Relaxed structures from a DFT study of interstitial Pd in LiTaO3 (R3c)

They can include metastable forms and reference structures, such as a clean host or a free molecule. Learned potentials proposed many of the starting structures, and made any amorphous part.

A periodic cell (Li16O48PdTa16, charge +2), relaxed in r2SCAN with forces of up to 0.30 eV/Å left:
81
Lattice="5.1374 -8.8982 0 -5.1374 -8.8982 0 -5.1374 -2.9661 -9.201" pbc="T T T"
Li -5.137 -11.891 -9.192
Li -0.031 -11.863 -9.169
Li -7.669 -7.458 -9.125
Li -2.572 -7.39 -9.15
Ta -7.724 -10.399 -8.672
Ta -5.169 -14.882 -8.423
Ta -2.551 -10.314 -8.447
Ta -5.102 -5.953 -8.415
O -4.131 -19.505 -7.465
O -1.643 -15.071 -7.462
O -4.473 -13.314 -7.528
O -1.525 -11.659 -7.471
O -6.693 -11.641 -7.511
O -4.17 -10.576 -7.519
O -7.121 -8.895 -7.5
O -1.879 -8.818 -7.451
O -4.127 -7.277 -7.454
O -4.188 -16.185 -7.409
O -6.797 -15.027 -7.444
O -4.465 -4.428 -7.429
Li -7.664 -13.321 -6.941
Li -2.551 -13.342 -6.876
Li -5.147 -8.927 -6.921
Li 0.028 -8.934 -6.785
Ta -2.556 -16.29 -6.185
Ta -5.072 -11.91 -6.224
Ta -0.045 -11.856 -6.19
Li -7.474 -10.352 -6.24
Ta -2.531 -7.428 -6.126
O -5.63 -10.281 -5.36
O -3.519 -17.741 -5.16
O -3.222 -14.8 -5.179
O -0.983 -13.192 -5.186
O -6.146 -13.131 -5.188
O -3.445 -12.093 -5.223
O -6.089 -7.646 -5.176
O -3.219 -5.858 -5.182
O -3.452 -3.045 -5.162
O -0.602 -10.342 -5.132
O -3.531 -8.71 -5.119
O -0.921 -7.624 -5.13
Li -0.022 -14.85 -4.573
Li -2.555 -10.396 -4.554
Li 0.019 -5.948 -4.539
Pd 2.478 -10.386 -4.092
Ta -2.574 -13.35 -3.881
Ta -5.11 -8.916 -3.894
Ta -2.58 -4.522 -3.889
Ta -0.053 -8.923 -3.745
O -1.565 -14.663 -2.896
O -4.217 -13.549 -2.893
O 0.922 -13.534 -2.903
O -1.951 -11.808 -2.893
O -4.199 -10.254 -2.887
O -1.736 -9.088 -2.889
O -4.532 -7.379 -2.911
O 0.664 -7.359 -2.898
O -1.553 -5.749 -2.89
O -1.696 -17.999 -2.848
O -1.942 -2.903 -2.848
O 0.717 -10.133 -2.463
Li -2.603 -7.395 -2.406
Li 2.565 -7.391 -2.259
Li -0.073 -11.913 -2.192
Li -0.013 -2.966 -2.218
Ta -0.032 -14.827 -1.593
Ta -2.59 -10.429 -1.566
Ta 0.04 -5.908 -1.563
Ta 2.51 -10.4 -1.359
O -3.478 -6.117 -0.654
O -0.99 -16.147 -0.594
O -0.645 -13.295 -0.593
O -3.61 -11.722 -0.579
O -3.281 -8.87 -0.624
O -0.979 -7.276 -0.641
O 1.678 -6.115 -0.584
O -0.633 -4.415 -0.571
O 1.594 -11.781 -0.479
O -1.01 -10.628 -0.518
O 1.949 -8.838 -0.489
O -0.947 -1.684 -0.494

A periodic cell (Li16O48PdTa16, charge +2, atomic moments summing to 1.9 μB), relaxed in r2SCAN with forces of up to 0.30 eV/Å left:
81
Lattice="5.1374 -8.8982 0 -5.1374 -8.8982 0 -5.1374 -2.9661 -9.201" pbc="T T T"
Li -2.551 -16.312 -9.15
Li -5.166 -11.879 -9.156
Li -0.02 -11.831 -9.152
Li -2.577 -7.409 -9.153
Ta -7.717 -10.378 -8.692
Ta -5.189 -14.856 -8.428
Ta -2.583 -10.326 -8.424
Ta -5.109 -5.949 -8.425
O -4.155 -19.516 -7.495
O -1.65 -15.059 -7.488
O -6.825 -15.02 -7.457
O -4.528 -13.288 -7.492
O -1.557 -11.679 -7.487
O -6.717 -11.624 -7.502
O -7.135 -8.893 -7.496
O -1.905 -8.823 -7.461
O -4.142 -7.28 -7.454
O -4.188 -16.149 -7.446
O -4.203 -10.54 -7.44
O -4.476 -4.433 -7.448
Li -7.701 -13.309 -6.899
Li -2.58 -13.34 -6.877
Li -5.187 -8.9 -6.868
Li 0.016 -8.922 -6.866
Li -7.709 -10.397 -6.277
Ta -2.564 -16.279 -6.194
Ta -5.121 -11.897 -6.198
Ta -0.048 -11.867 -6.193
Ta -2.583 -7.413 -6.136
O -3.577 -17.67 -5.228
O -3.229 -14.773 -5.201
O -1.013 -13.19 -5.198
O -6.161 -13.144 -5.171
O -3.496 -12.063 -5.195
O -5.832 -10.316 -5.233
O -0.615 -10.336 -5.176
O -3.577 -8.734 -5.153
O -6.097 -7.642 -5.17
O -3.225 -5.886 -5.153
O -3.471 -3.134 -5.223
O -0.941 -7.61 -5.148
Li -0.023 -14.827 -4.566
Li -2.57 -10.39 -4.562
Li -0.001 -5.92 -4.556
Pd 2.561 -10.369 -4.097
Ta -2.579 -13.345 -3.888
Ta -5.106 -8.869 -3.841
Ta -0.059 -8.867 -3.842
Ta -2.581 -4.493 -3.844
O -1.572 -14.659 -2.896
O -4.222 -13.555 -2.896
O 0.902 -13.518 -2.899
O -1.943 -11.81 -2.901
O -4.167 -10.239 -2.898
O -1.676 -9.105 -2.893
O 0.667 -7.365 -2.905
O -4.495 -7.343 -2.898
O -1.562 -5.779 -2.895
O -1.597 -17.931 -2.723
O 0.91 -10.192 -2.725
O -1.908 -2.992 -2.734
Li -2.578 -7.404 -2.414
Li -0.038 -11.875 -2.229
Li 2.557 -7.377 -2.223
Li 0.013 -2.975 -2.22
Ta -0.05 -14.806 -1.579
Ta -2.58 -10.428 -1.575
Ta 0.029 -5.903 -1.575
Ta 2.557 -10.379 -1.352
O -1.011 -16.117 -0.574
O -0.662 -13.274 -0.592
O -3.593 -11.72 -0.586
O -0.964 -10.594 -0.569
O -3.266 -8.858 -0.645
O -0.984 -7.281 -0.647
O -3.493 -6.092 -0.64
O 1.654 -6.133 -0.582
O -0.631 -4.412 -0.577
O 1.57 -11.719 -0.482
O 1.887 -8.846 -0.484
O -0.923 -1.661 -0.48

A periodic cell (Li16O48PdTa16, charge +4), relaxed in r2SCAN with forces of up to 0.27 eV/Å left:
81
Lattice="5.1374 -8.8982 0 -5.1374 -8.8982 0 -5.1374 -2.9661 -9.201" pbc="T T T"
Li -5.12 -20.71 -9.156
Li -2.572 -7.432 -9.199
Li -5.207 -11.891 -9.149
Li -7.663 -7.47 -9.148
Ta -7.71 -10.394 -8.691
Ta -5.166 -14.904 -8.417
Ta -2.607 -10.343 -8.419
Ta -5.082 -5.943 -8.417
O -4.153 -19.542 -7.506
O -1.623 -15.077 -7.456
O -4.527 -13.326 -7.461
O -1.564 -11.686 -7.46
O -6.702 -11.641 -7.506
O -7.134 -8.907 -7.499
O -1.907 -8.845 -7.454
O -4.132 -7.297 -7.451
O -4.18 -16.188 -7.394
O -6.814 -15.043 -7.447
O -4.213 -10.555 -7.396
O -4.454 -4.445 -7.401
Li -5.126 -17.873 -6.971
Li -7.667 -13.302 -7.035
Li -5.199 -8.893 -6.971
Li -2.574 -13.362 -6.827
Li -7.722 -10.407 -6.276
Ta -2.514 -16.288 -6.193
Ta -5.13 -11.953 -6.203
Ta -0.07 -11.855 -6.201
Ta -2.572 -7.43 -6.188
O -3.199 -14.813 -5.183
O -6.184 -13.185 -5.18
O -1 -13.177 -5.181
O -3.52 -12.09 -5.176
O -0.603 -10.317 -5.19
O -3.551 -8.788 -5.167
O -6.056 -7.683 -5.18
O -0.915 -7.604 -5.159
O -3.26 -5.911 -5.16
O -3.442 -17.799 -5.128
O -5.975 -10.392 -5.134
O -3.433 -3.001 -5.134
Li -5.109 -14.792 -4.564
Li -0.066 -14.837 -4.57
Li -2.539 -10.452 -4.573
Pd 2.57 -10.401 -4.063
Ta -2.572 -13.361 -3.869
Ta -5.01 -8.888 -3.884
Ta -0.089 -8.816 -3.878
Ta -2.614 -4.59 -3.891
O -1.566 -14.684 -2.893
O -4.221 -13.567 -2.89
O 0.904 -13.557 -2.892
O -1.926 -11.828 -2.895
O -4.136 -10.253 -2.888
O -1.622 -9.131 -2.864
O -4.513 -7.402 -2.866
O 0.664 -7.371 -2.898
O -1.572 -5.765 -2.875
O -1.668 -18.048 -2.835
O 1.031 -10.242 -2.833
O -1.937 -2.906 -2.839
Li -5.113 -11.878 -2.293
Li -0.017 -11.904 -2.295
Li -2.563 -7.425 -2.323
Li 2.559 -7.4 -2.288
Ta -0.066 -14.832 -1.558
Ta -2.55 -10.46 -1.554
Ta 0.037 -5.896 -1.556
Ta 2.564 -10.4 -1.276
O -0.986 -7.277 -0.65
O -1.042 -16.161 -0.581
O -0.658 -13.314 -0.554
O -0.92 -10.631 -0.564
O -3.234 -8.881 -0.647
O -3.501 -6.125 -0.641
O -0.629 -4.39 -0.58
O 1.605 -11.775 -0.465
O -3.568 -11.728 -0.55
O 1.854 -8.875 -0.471
O 1.642 -6.143 -0.549
O -0.903 -1.642 -0.464

A periodic cell (Li16O48PdTa16), relaxed in r2SCAN with forces of up to 0.26 eV/Å left:
81
Lattice="5.1374 -8.8982 0 -5.1374 -8.8982 0 -5.1374 -2.9661 -9.201" pbc="T T T"
Li -5.061 -11.888 -9.154
Li -0.001 -11.893 -9.087
Li -2.551 -7.433 -9.144
Ta -7.67 -10.376 -8.555
Ta -5.107 -5.927 -8.463
Ta -5.164 -14.829 -8.44
Ta -2.534 -10.379 -8.429
O -4.135 -16.13 -7.507
O -6.805 -15 -7.484
O -1.652 -15.029 -7.531
O -4.483 -13.287 -7.498
O -6.679 -11.654 -7.465
O -1.513 -11.685 -7.466
O -4.166 -10.579 -7.453
O -1.894 -8.791 -7.541
O -4.132 -7.261 -7.49
O -4.544 -4.385 -7.525
O -4.111 -19.461 -7.415
O -7.056 -8.896 -7.43
Li -7.752 -13.305 -6.997
Li -5.129 -17.76 -6.863
Li -2.529 -13.315 -6.871
Li -5.104 -8.907 -6.83
Ta -2.548 -16.241 -6.191
Ta -5.099 -11.895 -6.153
Ta -2.576 -7.452 -6.157
Ta -0.005 -11.793 -6.111
Li -7.579 -10.168 -5.878
O -3.352 -3.415 -5.488
O -3.615 -17.535 -5.265
O -0.831 -10.188 -5.34
O -3.172 -14.718 -5.212
O -3.46 -12.05 -5.176
O -5.778 -10.337 -5.223
O -3.601 -8.745 -5.202
O -6.08 -7.616 -5.167
O -0.929 -7.55 -5.2
O -6.049 -13.215 -5.126
O -0.954 -13.146 -5.147
O -3.223 -5.971 -5.134
Li -2.615 -10.336 -4.569
Li -5.051 -14.87 -4.529
Li 0.022 -14.831 -4.513
Pd 1.546 -11.058 -3.966
Ta -0.052 -8.88 -3.92
Ta -2.499 -4.578 -3.873
Ta -2.544 -13.328 -3.849
Ta -5.189 -8.926 -3.845
O 0.635 -7.294 -2.977
O -1.558 -14.667 -2.876
O 0.958 -13.63 -2.901
O -4.184 -13.533 -2.874
O -1.89 -11.808 -2.868
O -4.15 -10.243 -2.902
O -1.704 -9.095 -2.932
O -4.507 -7.404 -2.878
O -1.556 -5.852 -2.863
O -1.645 -17.998 -2.827
O -1.878 -3.054 -2.748
O 0.851 -9.877 -2.502
Li -2.592 -7.442 -2.335
Li 2.54 -7.426 -2.267
Li 0.026 -2.984 -2.218
Li -0.048 -11.954 -2.085
Ta 0.01 -14.852 -1.565
Ta -2.565 -10.377 -1.584
Ta 0.054 -5.949 -1.57
Ta 2.611 -10.39 -1.5
O -0.626 -13.287 -0.61
O -3.562 -11.702 -0.598
O 1.544 -11.691 -0.586
O -0.958 -10.576 -0.56
O -3.22 -8.843 -0.592
O -0.943 -7.284 -0.583
O 1.69 -6.169 -0.608
O -3.456 -6.116 -0.591
O -0.616 -4.427 -0.602
O -0.884 -1.677 -0.567
O -0.942 -16.154 -0.549
O 2.016 -8.86 -0.471
Li 2.586 -13.296 -0.023

A periodic cell (Li16O48PdTa16, charge +1, atomic moments summing to 1 μB), relaxed in r2SCAN with forces of up to 0.32 eV/Å left:
81
Lattice="5.1374 -8.8982 0 -5.1374 -8.8982 0 -5.1374 -2.9661 -9.201" pbc="T T T"
Li -2.591 -16.267 -9.187
Li -5.085 -11.894 -9.158
Li -5.132 -2.991 -9.195
Li -7.659 -16.289 -9.146
Ta -7.67 -10.378 -8.552
Ta -5.128 -5.962 -8.489
Ta -5.153 -14.833 -8.429
Ta -2.553 -10.353 -8.44
O -4.508 -4.402 -7.591
O -4.124 -16.133 -7.486
O -6.805 -15.03 -7.487
O -1.636 -15.036 -7.51
O -4.488 -13.285 -7.492
O -1.533 -11.708 -7.485
O -6.673 -11.644 -7.461
O -4.164 -10.569 -7.451
O -1.849 -8.845 -7.466
O -4.127 -7.281 -7.502
O -4.119 -19.48 -7.439
O -7.071 -8.9 -7.415
Li -7.708 -13.313 -7.029
Li -2.571 -13.347 -6.872
Li -5.07 -17.783 -6.845
Li -5.124 -8.916 -6.819
Ta -2.548 -16.256 -6.161
Ta -0.024 -11.917 -6.25
Ta -2.598 -7.464 -6.169
Ta -5.089 -11.888 -6.147
Li -7.558 -10.214 -5.866
O -3.367 -3.46 -5.498
O -3.601 -17.553 -5.21
O -3.181 -14.723 -5.199
O -0.962 -13.192 -5.186
O -3.441 -12.042 -5.183
O -5.772 -10.338 -5.212
O -0.58 -10.332 -5.179
O -3.576 -8.769 -5.195
O -6.064 -7.623 -5.168
O -0.931 -7.553 -5.18
O -6.049 -13.207 -5.129
O -3.226 -5.993 -5.124
Li 0.008 -14.851 -4.5
Li -5.05 -14.804 -4.545
Li -2.553 -10.363 -4.54
Pd 1.337 -11.066 -4.033
Ta -0.069 -8.735 -3.857
Ta -2.512 -4.589 -3.896
Ta -2.544 -13.322 -3.847
Ta -5.182 -8.93 -3.842
O -1.552 -14.651 -2.873
O 0.957 -13.611 -2.906
O -4.182 -13.507 -2.865
O -1.876 -11.786 -2.895
O -4.149 -10.24 -2.89
O -1.704 -9.057 -2.926
O -4.509 -7.396 -2.88
O 0.696 -7.244 -2.939
O -1.531 -5.824 -2.871
O -2.001 -2.967 -2.858
O -1.643 -17.993 -2.825
O 0.835 -9.867 -2.497
Li -2.611 -7.416 -2.31
Li 2.594 -7.403 -2.258
Li -0.018 -2.951 -2.276
Li -0.068 -11.952 -2.039
Ta 0.017 -14.847 -1.564
Ta -2.571 -10.391 -1.577
Ta 2.584 -10.359 -1.499
Ta 0.054 -5.908 -1.544
O -0.963 -16.145 -0.564
O -0.617 -13.29 -0.597
O -3.568 -11.716 -0.612
O 1.546 -11.685 -0.575
O -0.965 -10.592 -0.552
O -3.203 -8.843 -0.6
O -0.93 -7.259 -0.585
O -3.45 -6.119 -0.597
O 1.686 -6.115 -0.561
O -0.663 -4.397 -0.616
O -0.904 -1.699 -0.588
O 1.998 -8.834 -0.483

A periodic cell (Li16O48PdTa16, charge +3, atomic moments summing to 0.9 μB), relaxed in r2SCAN with forces of up to 0.26 eV/Å left:
81
Lattice="5.1374 -8.8982 0 -5.1374 -8.8982 0 -5.1374 -2.9661 -9.201" pbc="T T T"
Li -5.174 -11.877 -9.153
Li -0.006 -11.834 -9.153
Li -2.568 -7.405 -9.171
Li -7.666 -7.459 -9.133
Ta -7.717 -10.391 -8.687
Ta -5.164 -14.881 -8.416
Ta -2.578 -10.326 -8.427
Ta -5.092 -5.943 -8.411
O -4.138 -19.52 -7.483
O -1.633 -15.061 -7.462
O -6.809 -15.031 -7.453
O -4.506 -13.309 -7.492
O -1.542 -11.671 -7.471
O -6.696 -11.633 -7.511
O -7.129 -8.891 -7.502
O -1.891 -8.825 -7.457
O -4.183 -16.175 -7.404
O -4.188 -10.554 -7.443
O -4.128 -7.281 -7.45
O -4.458 -4.43 -7.416
Li -7.663 -13.312 -6.955
Li -2.564 -13.34 -6.852
Li -5.182 -8.915 -6.901
Li 0.029 -8.947 -6.852
Li -7.587 -10.362 -6.275
Ta -2.533 -16.282 -6.187
Ta -5.106 -11.919 -6.201
Ta -0.053 -11.849 -6.194
Ta -2.549 -7.424 -6.16
O -5.822 -10.328 -5.251
O -3.482 -17.753 -5.152
O -3.211 -14.798 -5.181
O -6.168 -13.154 -5.185
O -0.992 -13.175 -5.182
O -3.485 -12.084 -5.198
O -0.604 -10.318 -5.173
O -3.545 -8.752 -5.156
O -6.067 -7.654 -5.181
O -3.232 -5.882 -5.172
O -0.915 -7.616 -5.148
O -3.446 -3.029 -5.148
Li -0.042 -14.836 -4.567
Li -2.545 -10.422 -4.561
Li 0.026 -5.922 -4.543
Pd 2.535 -10.392 -4.085
Ta -2.573 -13.35 -3.876
Ta -5.047 -8.893 -3.885
Ta -2.595 -4.552 -3.881
Ta -0.077 -8.863 -3.811
O -1.565 -14.669 -2.894
O -4.217 -13.552 -2.889
O 0.912 -13.543 -2.899
O -1.939 -11.81 -2.897
O -4.162 -10.248 -2.89
O -1.683 -9.096 -2.875
O -4.516 -7.382 -2.889
O 0.661 -7.357 -2.901
O -1.561 -5.756 -2.881
O -1.672 -18.018 -2.84
O -1.94 -2.909 -2.836
O 0.89 -10.192 -2.686
Li -2.586 -7.402 -2.363
Li 2.559 -7.396 -2.267
Li -0.042 -11.9 -2.23
Li 0.011 -2.966 -2.235
Ta -0.053 -14.822 -1.57
Ta -2.566 -10.441 -1.558
Ta 0.042 -5.894 -1.558
Ta 2.542 -10.391 -1.316
O -1.017 -16.15 -0.589
O -0.649 -13.292 -0.58
O -3.584 -11.72 -0.565
O -0.949 -10.617 -0.559
O -3.258 -8.871 -0.635
O -0.981 -7.27 -0.645
O -3.49 -6.114 -0.648
O 1.662 -6.129 -0.569
O -0.628 -4.394 -0.577
O 1.6 -11.765 -0.47
O 1.89 -8.851 -0.478
O -0.92 -1.657 -0.484

A periodic cell (Li16O48PdTa16, charge +3, atomic moments summing to 0.9 μB), relaxed in r2SCAN with forces of up to 0.56 eV/Å left:
81
Lattice="5.1374 -8.8982 0 -5.1374 -8.8982 0 -5.1374 -2.9661 -9.201" pbc="T T T"
Li -7.67 -16.272 -9.184
Li -2.611 -16.305 -9.186
Li -5.128 -11.899 -9.192
Ta -7.662 -10.369 -8.524
Ta -2.633 -10.32 -8.531
Ta -5.154 -6.004 -8.535
Ta -5.134 -14.829 -8.347
O -4.246 -19.438 -7.57
O -1.628 -11.746 -7.6
O -4.402 -4.437 -7.574
O -4.126 -16.167 -7.462
O -1.616 -15.053 -7.503
O -6.789 -15.044 -7.455
O -4.489 -13.288 -7.451
O -6.725 -11.681 -7.497
O -4.237 -10.572 -7.514
O -7.055 -8.851 -7.52
O -1.93 -8.874 -7.498
O -4.126 -7.27 -7.519
Li -5.147 -17.752 -6.913
Li -7.643 -13.369 -6.929
Li -2.595 -13.394 -6.926
Li -5.14 -8.887 -6.84
Ta -0.036 -11.915 -6.595
Ta -2.533 -16.372 -6.18
Ta -5.13 -11.799 -6.181
Ta -2.621 -7.43 -6.173
O -1.03 -13.225 -5.343
O -3.566 -17.655 -5.195
O -3.225 -14.802 -5.222
O -6.18 -13.161 -5.226
O -3.517 -12.052 -5.172
O -0.656 -10.444 -5.19
O -5.791 -10.314 -5.194
O -3.584 -8.751 -5.204
O -0.931 -7.663 -5.218
O -6.051 -7.63 -5.194
O -3.22 -5.888 -5.19
O -3.584 -3.127 -5.181
Li -5.157 -14.838 -4.73
Li -7.673 -10.351 -4.566
Li -2.612 -10.361 -4.585
Li -5.143 -5.969 -4.626
Ta -2.651 -13.438 -3.946
Pd -0.014 -11.886 -3.934
Ta -5.129 -8.893 -3.852
Ta -0.007 -8.804 -3.891
Ta -2.471 -4.474 -3.907
O -1.621 -18.013 -2.873
O -1.561 -14.638 -2.926
O -4.232 -13.54 -2.914
O 0.878 -13.441 -2.936
O -1.809 -11.855 -2.938
O -4.1 -10.215 -2.903
O 0.985 -10.205 -2.878
O -1.613 -9.122 -2.903
O -4.497 -7.344 -2.902
O 0.67 -7.34 -2.913
O -1.577 -5.797 -2.904
O -1.952 -2.929 -2.905
Li -2.536 -16.327 -2.302
Li -5.128 -11.823 -2.309
Li -2.596 -7.435 -2.293
Li 0.03 -11.831 -1.673
Ta -0.022 -14.818 -1.565
Ta -2.548 -10.384 -1.563
Ta -0.003 -5.932 -1.583
Ta 2.57 -10.384 -1.548
O -3.567 -11.731 -0.659
O -1.028 -16.125 -0.633
O -0.606 -13.289 -0.562
O -3.188 -8.852 -0.63
O 1.912 -8.826 -0.638
O -0.986 -7.262 -0.613
O -3.484 -6.132 -0.647
O 1.643 -6.096 -0.611
O -0.673 -4.409 -0.625
O -0.915 -1.701 -0.609
O 1.559 -11.673 -0.544
O -0.933 -10.614 -0.55
Li -5.137 -8.885 -0.467

A periodic cell (Li16O48PdTa16, charge +2, atomic moments summing to 1.9 μB), relaxed in r2SCAN with forces of up to 0.24 eV/Å left:
81
Lattice="5.1374 -8.8982 0 -5.1374 -8.8982 0 -5.1374 -2.9661 -9.201" pbc="T T T"
Li -5.151 -11.912 -9.153
Li -0.027 -11.921 -8.72
Ta -5.157 -14.892 -8.52
Ta -7.755 -10.453 -8.496
Ta -2.577 -10.447 -8.498
Ta -5.161 -5.979 -8.426
O -6.806 -15.089 -7.552
O -1.689 -15.076 -7.551
O -6.731 -11.772 -7.558
O -4.221 -10.669 -7.551
O -7.11 -8.914 -7.559
O -1.929 -8.897 -7.569
O -4.245 -19.569 -7.493
O -4.168 -16.222 -7.549
O -4.513 -13.363 -7.548
O -1.574 -11.749 -7.501
O -4.165 -7.309 -7.529
O -4.528 -4.459 -7.479
Li -5.17 -8.981 -7.088
Li -2.593 -13.387 -6.901
Li -0.022 -8.971 -6.929
Li -2.59 -4.494 -6.901
Ta -2.642 -16.37 -6.234
Ta -5.158 -11.96 -6.223
Ta -2.551 -7.467 -6.236
Ta -0.029 -11.907 -6.101
O -3.239 -14.842 -5.252
O -5.833 -10.393 -5.291
O -3.569 -8.809 -5.288
O -6.084 -7.628 -5.29
O -3.235 -5.959 -5.25
O -3.593 -17.693 -5.23
O -6.175 -13.258 -5.246
O -1.022 -13.263 -5.203
O -3.529 -12.138 -5.231
O -0.698 -10.381 -5.188
O -0.933 -7.67 -5.234
O -3.52 -3.227 -5.201
Li -2.622 -10.451 -4.595
Li -5.153 -5.975 -4.583
Li -0.009 -5.971 -4.59
Li -2.592 -1.568 -4.598
Ta -5.182 -8.919 -4.123
Ta -2.576 -13.424 -3.918
Ta -0.026 -8.931 -3.909
Ta -2.6 -4.568 -3.926
O -4.237 -13.692 -2.975
O 0.891 -13.651 -2.95
O -4.131 -10.161 -2.974
O -2.022 -2.973 -2.983
O -1.598 -18.083 -2.93
O -1.605 -14.731 -2.917
O -1.988 -11.864 -2.933
O 0.979 -10.26 -2.93
O -1.654 -9.124 -2.901
O -4.568 -7.467 -2.936
O 0.639 -7.429 -2.924
O -1.583 -5.839 -2.922
Li -0.023 -11.948 -2.33
Li 2.562 -7.475 -2.324
Li -2.628 -7.448 -2.323
Pd -0.019 -3.01 -2.155
Ta -0.022 -14.881 -1.612
Ta -2.528 -10.409 -1.616
Ta 2.485 -10.409 -1.623
Li -5.151 -8.899 -1.581
Ta -0.025 -6.069 -1.583
O -0.664 -13.348 -0.654
O -0.974 -16.291 -0.648
O -3.555 -11.751 -0.604
O 1.563 -11.761 -0.637
O -0.928 -10.621 -0.632
O -3.35 -8.928 -0.644
O 1.895 -8.895 -0.647
O -1.04 -7.349 -0.628
O -3.522 -6.216 -0.644
O 1.626 -6.2 -0.626
O -0.682 -4.489 -0.611
O -0.915 -1.618 -0.623
Li -2.603 -4.532 -0.014
Li 2.558 -4.52 -0.02

A periodic cell (Li16O48PdTa16, charge +2), relaxed in r2SCAN with forces of up to 0.46 eV/Å left:
81
Lattice="5.1374 -8.8982 0 -5.1374 -8.8982 0 -5.1374 -2.9661 -9.201" pbc="T T T"
Li -5.163 -11.929 -9.15
Li -7.762 -7.513 -9.2
Li -0.022 -11.932 -8.758
Ta -5.166 -14.894 -8.527
Ta -7.751 -10.46 -8.49
Ta -2.583 -10.447 -8.495
Ta -5.2 -5.988 -8.457
O -6.815 -15.071 -7.566
O -4.518 -13.354 -7.557
O -1.926 -8.89 -7.567
O -4.238 -19.569 -7.49
O -4.182 -16.218 -7.538
O -1.705 -15.071 -7.549
O -6.735 -11.773 -7.535
O -1.588 -11.742 -7.482
O -4.224 -10.658 -7.545
O -7.116 -8.916 -7.545
O -4.137 -7.265 -7.545
O -4.524 -4.471 -7.497
Li -5.159 -8.959 -7.091
Li -2.6 -13.396 -6.897
Li -0.026 -8.989 -6.924
Li -2.6 -4.501 -6.906
Ta -2.536 -7.472 -6.251
Ta -2.646 -16.368 -6.237
Ta -5.155 -11.963 -6.221
Ta -0.019 -11.926 -6.118
O -3.23 -14.832 -5.267
O -5.821 -10.381 -5.289
O -3.577 -8.786 -5.306
O -6.078 -7.603 -5.302
O -3.57 -17.701 -5.216
O -6.153 -13.257 -5.231
O -1.018 -13.266 -5.204
O -3.533 -12.129 -5.223
O -0.676 -10.388 -5.199
O -0.918 -7.671 -5.238
O -3.213 -5.951 -5.234
O -3.509 -3.234 -5.185
Li -2.62 -10.442 -4.62
Li -5.149 -5.97 -4.576
Li 0.011 -5.984 -4.57
Li -2.568 -1.583 -4.589
Ta -5.194 -8.908 -4.127
Ta -2.597 -13.421 -3.91
Ta 0.007 -8.941 -3.922
Ta -2.588 -4.584 -3.928
O -4.231 -13.767 -2.979
O -1.984 -11.849 -2.952
O -4.117 -10.073 -2.971
O -1.868 -2.969 -2.981
O -1.592 -18.062 -2.913
O -1.591 -14.714 -2.914
O 0.919 -13.62 -2.928
O 1.004 -10.289 -2.941
O -1.649 -9.124 -2.919
O 0.623 -7.46 -2.897
O -4.572 -7.433 -2.939
O -1.591 -5.835 -2.894
Li -0.025 -11.953 -2.326
Li -2.638 -7.456 -2.316
Li 2.553 -7.46 -2.317
Pd -0.041 -3.014 -2.15
Ta -2.532 -10.379 -1.669
Ta -0.024 -14.888 -1.606
Ta 2.497 -10.397 -1.604
Li -5.157 -8.907 -1.613
Ta -0.037 -6.055 -1.553
O -3.695 -11.804 -0.818
O -0.666 -13.337 -0.656
O -0.971 -16.286 -0.633
O 1.565 -11.757 -0.639
O -0.963 -10.629 -0.631
O -3.342 -8.941 -0.629
O 1.879 -8.892 -0.645
O -1.043 -7.38 -0.625
O -3.522 -6.223 -0.632
O 1.63 -6.208 -0.619
O -0.701 -4.577 -0.48
O -0.964 -1.585 -0.549
Li 2.532 -4.512 -0.053

A periodic cell (Li16O48PdTa16, charge +1, atomic moments summing to 1 μB), relaxed in r2SCAN with forces of up to 0.36 eV/Å left:
81
Lattice="5.1374 -8.8982 0 -5.1374 -8.8982 0 -5.1374 -2.9661 -9.201" pbc="T T T"
Li -7.693 -16.319 -9.196
Li -5.077 -11.837 -9.194
Li -7.689 -7.394 -9.194
Ta -7.738 -10.335 -8.603
Ta -5.1 -14.832 -8.529
Ta -2.553 -10.388 -8.458
Ta -5.148 -5.981 -8.532
Pd -7.673 -13.219 -8.422
O -4.201 -19.526 -7.583
O -4.104 -16.14 -7.553
O -7.078 -8.823 -7.589
O -6.685 -15.147 -7.457
O -1.632 -15.024 -7.547
O -4.537 -13.277 -7.544
O -1.556 -11.716 -7.512
O -6.68 -11.582 -7.499
O -4.198 -10.576 -7.511
O -1.894 -8.884 -7.489
O -4.089 -7.23 -7.528
O -4.494 -4.426 -7.496
Li -5.106 -17.81 -6.935
Li -2.575 -13.333 -6.896
Li -5.156 -8.904 -6.943
Li -2.534 -4.579 -6.27
Ta -2.556 -16.314 -6.241
Ta 0.019 -11.875 -6.185
Ta -5.131 -11.848 -6.17
Ta -2.54 -7.455 -6.156
O -3.53 -17.652 -5.256
O -3.197 -14.78 -5.259
O -0.589 -10.325 -5.25
O -6.036 -7.612 -5.277
O -6.146 -13.163 -5.188
O -0.988 -13.191 -5.233
O -3.483 -12.071 -5.248
O -5.797 -10.309 -5.245
O -3.552 -8.767 -5.214
O -0.878 -7.62 -5.213
O -3.475 -3.214 -5.196
O -3.162 -5.921 -5.149
Li -2.522 -10.404 -4.735
Li -5.133 -14.807 -4.621
Li -7.686 -10.414 -4.604
Li -5.11 -5.93 -4.588
Ta -2.571 -13.36 -3.919
Ta -5.169 -8.854 -3.937
Ta 0.089 -8.888 -3.932
Ta -2.565 -4.436 -3.759
O -1.932 -11.781 -3.002
O -4.172 -10.23 -2.983
O -1.611 -9.081 -3.018
O -4.536 -7.308 -2.987
O -1.642 -17.982 -2.926
O -1.574 -14.65 -2.922
O -4.207 -13.557 -2.939
O 0.906 -13.498 -2.892
O 1.037 -10.218 -2.932
O 0.693 -7.363 -2.926
O -1.562 -5.781 -2.877
O -1.875 -2.905 -2.889
Li -2.599 -7.407 -2.423
Li -5.119 -11.871 -2.307
Li -0.029 -11.824 -2.292
Li -2.532 -16.3 -2.245
Ta -2.59 -10.286 -1.817
Ta -0.022 -14.811 -1.591
Ta 2.591 -10.355 -1.579
Ta 0.05 -5.96 -1.596
O -3.278 -8.631 -0.958
O -3.54 -11.662 -0.663
O -0.893 -10.543 -0.706
O -0.998 -16.136 -0.625
O -0.673 -13.268 -0.643
O 1.596 -11.688 -0.62
O 1.945 -8.836 -0.621
O -0.958 -7.262 -0.625
O 1.673 -6.132 -0.606
O -3.506 -6.037 -0.625
O -0.602 -4.399 -0.637
O -0.901 -1.665 -0.616
Li -0.005 -17.75 -0.075
